| Compound | Space group | measured | Theory | Local spin moment on Y [μ_B] | Local spin moment on Fe [μ_B] |
|---|---|---|---|---|---|
| YFe$_{3}$ | R$\bar{3}$m | ordered moment = 1.77 μB (polycrystal, for Fe, 2 K, mean over Fe sites) | r2SCAN+rVV10 | 0.52 | 2.68 |
| C15 YFe2 | Fd-3m | ordered moment = 1.77 μB (MgCu2 type, for Fe) | PBE+D3 | 0.29 | 1.80 |